First-principles data

crystal, space group, case, functional, remark, result, expt.
BaHfO2, R3m, "(11-20) surface, 5.6 Å film", PBE, -, surface formation energy 0.05 J/m^2, -
(0001) intermetallic WCoAl surface, "P3112, trigonal", 4.3 Å thick layer, r2SCAN, -, WF 4.60 eV, -
(11-20) Ga2AlSbAs2 surface, "P3m1, trigonal", 8.3 Å thick layer, PBE+D3, doubtful: it includes the strain energy of another functional's geometry, surface formation energy 0.67 J/m^2, -
TiSnS4 (titanium tin sulfide), "P2/m, monoclinic", "2D sheet, layer count 1", rVV10, -, D(E) averaged from about 0.2 eV below to about 0.2 eV above EF 0.134 states/eV per atom, -
intermetallic TiCuAl4, "I4/mmm, tetragonal", "Au(Cu) center, substitution level 1/4", MACE-MPA-0 (machine-learned potential), -, ΔE_sub -0.39 eV, -
InGaN2 (indium gallium nitride), "R3m, rhombohedral", "(11-20)-oriented surface, 8.5 Å thick layer", HSE06@PBE, -, calculated bandgap 1.43 eV, "In0.5Ga0.5N (alloy, wurtzite, P63mc): band gap 1.75 eV (film, 295 K, optical absorption)"
Ga2S2Se, Imm2, -, LDA, -, calculated bandgap 0.16 eV, -
Bi3SbS6, -, "V(S)× center (site 3 of 6) in a sheet, 30-atom host supercell, chemical potentials taken from the elemental phases", AM05, -, ΔEf 1.32 eV, -
NbMoGe4 (niobium molybdenum germanide), "Pmc21, orthorhombic", "V(Nb)× center, 24-atom host supercell, chemical potentials taken from the elemental phases", MACE-MPA-0 (machine-learned potential), -, ΔEf 2.54 eV, -
PtGeO3, "Cc, monoclinic", -, PBEsol, -, volume 11.7 Å^3/atom, -
zinc-blende ZnSe, F-43m, "(110) surface, 10.0 Å film", PBE, -, VBM depth below vacuum 5.69 eV, ionisation energy 6.82 eV ((110) face)
WSiC2, "P3m1, trigonal", -, PBEsol, -, enthalpy of formation 0.29 eV per atom, -
CsRb5O6 (cesium rubidium oxide), "Imm2, orthorhombic", -, PBE+D3(BJ), -, harmonic mean of the directional hole effective masses 2.536 m_e; polycrystalline shear modulus in the Voigt-Reuss-Hill approximation 9.55 GPa; E_VRH 25.59 GPa; Γ-point frequency of the computational cell's topmost phonon branch 803.6 cm^-1; alloy formation enthalpy from the Immm parent compounds CsO and RbO 4.323 meV per atom; ν_VRH 0.339, -
bulk Janus 3R-MoSSe, -, "2D sheet, 2 layers thick", optB86b-vdW, doubtful, electron affinity (EA) 3.77 eV, -
YMnAs2 (yttrium manganese arsenide), "P4/nmm, tetragonal", -, PBE, -, volume 18.6 Å^3/atom, -
MoP (molybdenum phosphide), "P-6m2, hexagonal", "(11-20)-oriented surface, 8.1 Å thick layer", PBE, -, avg. NN distance rNN 2.419 Å; slab thickness d between the centres of the outermost atoms 6.750 Å; shortest interatomic distance 2.387 Å, -